Computed values

| Formula | Symmetry | System | measured | Functional | Remark | Result |
|---|---|---|---|---|---|---|
| copper dialuminide | Fm-3m | fixed AuAl2 cell | - | PBE | - | N(E) within ~0.2 eV of EF 0.347 states/eV per atom; Fermi-surface average of vF 10.63 10⁵ m/s |
| hcp titanium | - | at 12 GPa | Ti (P63/mmc) at ambient pressure: plasma energy = 2.52 eV (Drude fit by eye to infrared optical constants) | revPBE | - | N(E) within ~0.2 eV of EF 0.959 states/eV per atom; orientationally averaged unscreened plasma frequency 4.227 eV; ωp (basal plane) 4.160 eV; free-carrier plasma energy in the c direction 4.359 eV; (ρλ)_avg over directions 10.75 10⁻¹⁶ Ω m²; ρλ figure of merit for basal-plane transport 11.93 10⁻¹⁶ Ω m² |
| B2 TiRu | Pm-3m | - | - | PBEsol | - | N(E) within ~0.2 eV of EF 0.268 states/eV per atom; Fermi-surface average of vF 6.644 10⁵ m/s; orientationally averaged unscreened plasma frequency 4.963 eV; (ρλ)_avg over directions 14.56 10⁻¹⁶ Ω m² |
| Hf2Pd intermetallic | I4/mmm | fixed Hf2Au cell | - | PBEsol | - | N(E) within ~0.2 eV of EF 0.773 states/eV per atom; Fermi-surface average of vF 3.840 10⁵ m/s; orientationally averaged unscreened plasma frequency 4.447 eV; ωp (basal plane) 4.282 eV; free-carrier plasma energy in the c direction 4.760 eV; (ρλ)_avg over directions 12.04 10⁻¹⁶ Ω m² |
| CaPd2P2 | I4/mmm | - | - | PBE | - | N(E) within ~0.2 eV of EF 0.376 states/eV per atom |
| Ag2ZnGe | F-43m | - | - | PBEsol+D3(BJ) | - | N(E) within ~0.2 eV of EF 0.392 states/eV per atom; Fermi-surface average of vF 8.219 10⁵ m/s |
| Ta3Al5 | P4/mmm | - | - | LDA | - | N(E) within ~0.2 eV of EF 0.433 states/eV per atom |
| AsGaInP3 | P3m1 | - | - | LAK | - | N(E) within ~0.2 eV of EF 0.112 states/eV per atom |
| NiAs | P63/mmc | on the lattice of NiSb | - | PBEsol | - | N(E) within ~0.2 eV of EF 0.744 states/eV per atom; Fermi-surface average of vF 4.779 10⁵ m/s; largest single-site spin moment (m_max) 0.000 μ_B; orientationally averaged unscreened plasma frequency 6.006 eV; ωp (basal plane) 6.199 eV; free-carrier plasma energy in the c direction 5.601 eV |
| CaF2-type platinum dialuminide | - | +2.4% biaxial strain parallel to (110), zero out-of-plane strain | - | r2SCAN | - | N(E) within ~0.2 eV of EF 0.386 states/eV per atom; Fermi-surface average of vF 10.17 10⁵ m/s; orientationally averaged unscreened plasma frequency 8.004 eV; (ρλ)_avg over directions 8.406 10⁻¹⁶ Ω m²; strain-induced change in total energy 18.29 meV atom⁻¹; average in-plane normal stress (+ tensile, − compressive) 6.715 GPa |
| α-calcium | - | -4.5% biaxial strain parallel to (001), zero out-of-plane strain | - | r2SCAN | - | N(E) within ~0.2 eV of EF 1.149 states/eV per atom; Fermi-surface average of vF 4.108 10⁵ m/s; orientationally averaged unscreened plasma frequency 4.351 eV; ωp (basal plane) 4.379 eV; free-carrier plasma energy in the c direction 4.295 eV; (ρλ)_avg over directions 12.92 10⁻¹⁶ Ω m² |
| AgCuRu intermetallic | P3m1 | - | - | r2SCAN | - | N(E) within ~0.2 eV of EF 0.881 states/eV per atom; Fermi-surface average of vF 4.116 10⁵ m/s; shear modulus (VRH average) 55.94 GPa; Young's modulus E in the Hill approximation 152.0 GPa; C11 295.4 GPa; C12 179.2 GPa |
| Pd2AgSn intermetallic | P-6m2 | fixed Au2AgSn cell | - | PBE | - | N(E) within ~0.2 eV of EF 0.358 states/eV per atom; Fermi-surface average of vF 6.764 10⁵ m/s |
| Sc3In intermetallic | Pm-3m | - | - | revPBE | - | N(E) within ~0.2 eV of EF 1.884 states/eV per atom; Fermi-surface average of vF 1.771 10⁵ m/s |
| rutile-type osmium dioxide | - | - | - | r2SCAN | - | N(E) within ~0.2 eV of EF 0.382 states/eV per atom |
| lutetium gold germanide (LuAuGe) | P63mc | biaxially strained by +1.5% in the (0001) plane | - | r2SCAN | doubtful | N(E) within ~0.2 eV of EF 0.109 states/eV per atom |
| nickel cobalt silicide (NiCoSi2) | P4/mmm | fixed RuCoSi2 cell | - | PBEsol | - | N(E) within ~0.2 eV of EF 0.615 states/eV per atom; Fermi-surface average of vF 3.865 10⁵ m/s; orientationally averaged unscreened plasma frequency 5.360 eV; ωp (basal plane) 5.595 eV; free-carrier plasma energy in the c direction 4.856 eV; (ρλ)_avg over directions 8.461 10⁻¹⁶ Ω m² |
| hcp Cd | P63/mmc | - | - | r2SCAN | - | N(E) within ~0.2 eV of EF 0.222 states/eV per atom; Fermi-surface average of vF 13.96 10⁵ m/s; orientationally averaged unscreened plasma frequency 7.913 eV; ωp (basal plane) 7.683 eV; free-carrier plasma energy in the c direction 8.354 eV; (ρλ)_avg over directions 12.57 10⁻¹⁶ Ω m² |
| rock-salt ScSe | Fm-3m | - | - | PBE | - | N(E) within ~0.2 eV of EF 0.640 states/eV per atom; Fermi-surface average of vF 6.271 10⁵ m/s; orientationally averaged unscreened plasma frequency 5.839 eV; (ρλ)_avg over directions 9.554 10⁻¹⁶ Ω m² |
| lithium zinc antimonide | P4/nmm | - | - | PBEsol+D3(BJ) | - | N(E) within ~0.2 eV of EF 0.078 states/eV per atom |
| TaMo intermetallic | P4/nmm | fixed WMo cell | - | r2SCAN | - | N(E) within ~0.2 eV of EF 0.541 states/eV per atom; Fermi-surface average of vF 7.882 10⁵ m/s |
| TaNbSi | P3m1 | - | - | r2SCAN | - | N(E) within ~0.2 eV of EF 0.435 states/eV per atom; Fermi-surface average of vF 5.333 10⁵ m/s |
| tetragonal BaNi2As2 | I4/mmm | - | plasma energy = 4.67 eV (single crystal, in the basal plane, 300 K, reflectance), plasma energy = 4.33 eV (single crystal, in the basal plane, 300 K, reflectance) | PBEsol | - | N(E) within ~0.2 eV of EF 0.759 states/eV per atom; orientationally averaged unscreened plasma frequency 4.621 eV; ωp (basal plane) 5.125 eV; free-carrier plasma energy in the c direction 3.396 eV; (ρλ)_avg over directions 11.07 10⁻¹⁶ Ω m²; ρλ figure of merit for basal-plane transport 8.824 10⁻¹⁶ Ω m² |
| A15 GeV3 | - | fixed V3Si cell | - | PBEsol | - | N(E) within ~0.2 eV of EF 1.457 states/eV per atom; largest single-site spin moment (m_max) 0.000 μ_B |
| body-centered cubic vanadium | - | biaxially strained by +1.5% in the (110) plane | unstrained V (Im-3m): plasma energy = 5.16 eV (Drude fit by eye to infrared optical constants) | PBEsol | - | N(E) within ~0.2 eV of EF 1.719 states/eV per atom; Fermi-surface average of vF 4.026 10⁵ m/s; orientationally averaged unscreened plasma frequency 8.320 eV; (ρλ)_avg over directions 3.422 10⁻¹⁶ Ω m²; strain-induced change in total energy 3.116 meV atom⁻¹; average in-plane normal stress (+ tensile, − compressive) 2.475 GPa |
| B32 LiZn | - | - | - | PBEsol | - | N(E) within ~0.2 eV of EF 0.303 states/eV per atom; Fermi-surface average of vF 10.17 10⁵ m/s; shear modulus (VRH average) 30.16 GPa; Young's modulus E in the Hill approximation 74.83 GPa; C11 65.60 GPa; C12 39.34 GPa |
| bcc sodium | - | - | plasma energy = 5.91 eV (from optical plasma edge, core polarisation neglected) | r2SCAN | - | N(E) within ~0.2 eV of EF 0.442 states/eV per atom; Fermi-surface average of vF 11.21 10⁵ m/s; orientationally averaged unscreened plasma frequency 6.115 eV; (ρλ)_avg over directions 14.30 10⁻¹⁶ Ω m² |
| CaPb3 intermetallic | Pm-3m | fixed LaPb3 cell | - | LDA | - | N(E) within ~0.2 eV of EF 0.368 states/eV per atom |
| Nb4Al2CN | P-3m1 | - | - | r2SCAN | - | N(E) within ~0.2 eV of EF 0.309 states/eV per atom; shear modulus (VRH average) 118.3 GPa; Young's modulus E in the Hill approximation 295.7 GPa; C11 330.4 GPa; C12 127.8 GPa; C13 130.3 GPa |
| L12 Co3Ta | Pm-3m | [001] axis strained uniaxially by +2% | - | revPBE | - | N(E) within ~0.2 eV of EF 0.939 states/eV per atom; Fermi-surface average of vF 2.575 10⁵ m/s |
| AlB2-type scandium diboride | P6/mmm | at 3 GPa | - | r2SCAN | - | N(E) within ~0.2 eV of EF 0.278 states/eV per atom; Fermi-surface average of vF 6.351 10⁵ m/s; orientationally averaged unscreened plasma frequency 5.634 eV; ωp (basal plane) 5.765 eV; free-carrier plasma energy in the c direction 5.363 eV; (ρλ)_avg over directions 10.43 10⁻¹⁶ Ω m² |
| molybdenum antimonide (MoSb) | P-6m2 | - | - | PBEsol | - | N(E) within ~0.2 eV of EF 0.477 states/eV per atom; Fermi-surface average of vF 5.312 10⁵ m/s; shear modulus (VRH average) 79.67 GPa; Young's modulus E in the Hill approximation 204.3 GPa; C11 204.8 GPa; C12 93.67 GPa |